Computed values

compound; space group; system; functional; remark; total magnetic moment per atom [Bohr magnetons per atom]; observed
C12H14MnN4O14; P-1; at 1 GPa; rVV10; -; 0.07; -
CrHgO2; R-3m, #166; up-down-up-down spin configuration; LDA; -; 0.00; -
RuFeCoGa; F-43m, #216; -; PBEsol+SOC; -; 1.08; -
Fe6CN2; P-31m, #162; under an applied pressure of 15 GPa; PBEsol; -; 0.79; -
Fe3CoSi4; R3; +3.6% biaxial strain in the (0001) plane, other dimensions held; PBEsol; -; 0.36; -
CoPd3; P4/nmm, #129; -; optB88-vdW; -; 0.58; CoPd3 (alloy, Fm-3m): saturation moment per atom = 0.85 μB (magnetic induction)
CrRuP; Pnma; +0.8% biaxial strain in the (001) plane; HSE06; -; 0.00; -
CrSe; I-4m2, #119; -; PBEsol; -; 0.00; -
Y2FeAu; P4/mmm, #123; +0.75% equibiaxial strain in (001); LDA+SOC; doubtful; 0.03; -
ScVNO; P4/mmm, #123; -; PBEsol; -; 0.00; -
Co2Ni2Cu3; Imm2; -1.5% uniaxial strain along [001], other dimensions held; PBEsol; -; 0.60; -
SrMnCl4; P2/m; on the lattice of CaMnCl4; r²SCAN; -; 0.83; -
Ru7Ge3Si; P-6m2, #187; -; r²SCAN; -; 0.31; -
Co3Si; Cmcm; -; OFR2; -; 0.76; -
CoPd2; C2/m; spins ferromagnetic; PBEsol; -; 0.87; -
Cr2Pd3Pt3; Fmmm; -; HISS; not the ground state; 0.19; -